DFT results

1. VIrAl₂ (Fm3̄m), (110)-oriented surface, film thickness 8.5 Å: DFT-LDA surface energy 2.17 J/m²
2. Ca₂MgPt₄Ge₃ (C222), Au at the Pt position (site 2 of 3), substituted fraction x = 1/12: DFT (PBEsol) (remark: doubtful: the cells may differ in a second way, such as a distortion that only some of them made, so their differences needn't come from the stated change) density of states within about 0.4 eV of the Fermi level 0.506 states/eV per atom
3. Cu₂Nb₈O₂₁ (C2/m), Ge at the O position (site 3 of 8), substituted fraction x = 1/21: PBEsol+U calculated widest gap near the Fermi level 0.478 eV, calculated gap between filled and empty levels 0.478 eV; vs measured: undoped Cu2Nb8O21 (C2/m): band gap = 1.65 eV (powder, UV-vis diffuse reflectance)
4. MgRh₃In₂ (P3̄m1), (101̄0)-oriented surface, film thickness 7.7 Å: r2SCAN meta-GGA work function 4.35 eV
5. HgGeS (P3m1), (112̄0)-oriented surface, film thickness 7.1 Å: DFT-LDA (remark: doubtful: it includes the strain energy of another functional's geometry) surface energy 0.24 J/m²
6. AuCoO2 (R-3m), neutral Au-on-Co antisite, 28-atom cell, from the pure elements: r2SCAN meta-GGA formation energy 5.90 eV
7. BaPd₂SnSb (P2₁/m), (010)-oriented surface, film thickness 9.3 Å: HISS calculated band gap 0.00 eV
8. Zr₆CuTe₂ (P6̄2m), (101̄0)-oriented surface, film thickness 6.6 Å: HSE06 hybrid DFT (remark: doubtful: it includes the strain energy of another functional's geometry) surface energy 1.42 J/m²